{"formula": "C15 ZrCo₂", "xc": "GGA-PBE", "energy of formation [eV per atom]": -0.33, "lab value": "formation enthalpy = -107 kJ/mol (298 K, direct synthesis calorimetry)"}
{"formula": "Mg3P2", "sg": "Pn-3m", "xc": "PBE+rVV10L", "energy of formation [eV per atom]": -0.49, "lab value": "Mg3P2 (Ia-3): formation enthalpy = -0.96269 eV/atom (298 K)"}
{"formula": "SrHf₇", "sg": "Pmm2, No. 25", "xc": "GGA-PBEsol", "energy of formation [eV per atom]": 0.25}
{"formula": "Ba2Ag2CS", "sg": "P-6m2", "xc": "PET-MAD-S 1.6 (machine-learned potential)", "energy of formation [eV per atom]": -0.19}
{"formula": "Cr₃MnTe₄", "sg": "P2/m, No. 10", "xc": "PET-OMat-S (machine-learned potential)", "energy of formation [eV per atom]": -0.07}
{"formula": "PbCdSTe", "sg": "Pmm2, No. 25", "xc": "PET-OMAD-S (machine-learned potential)", "energy of formation [eV per atom]": -0.35}
{"formula": "Fe3Li3Se4", "sg": "Cm", "xc": "GGA-PBE", "remark": "not the ground state; doubtful: it includes the strain energy of another functional's geometry", "energy of formation [eV per atom]": -0.48}
{"formula": "ordered Mg₀.₃₇₅Zn₀.₆₂₅Te", "sg": "Pmm2, No. 25", "case": "Pmm2-ordered, unlike-pair fraction 54%", "xc": "r²SCAN", "energy of formation [eV per atom]": -0.73}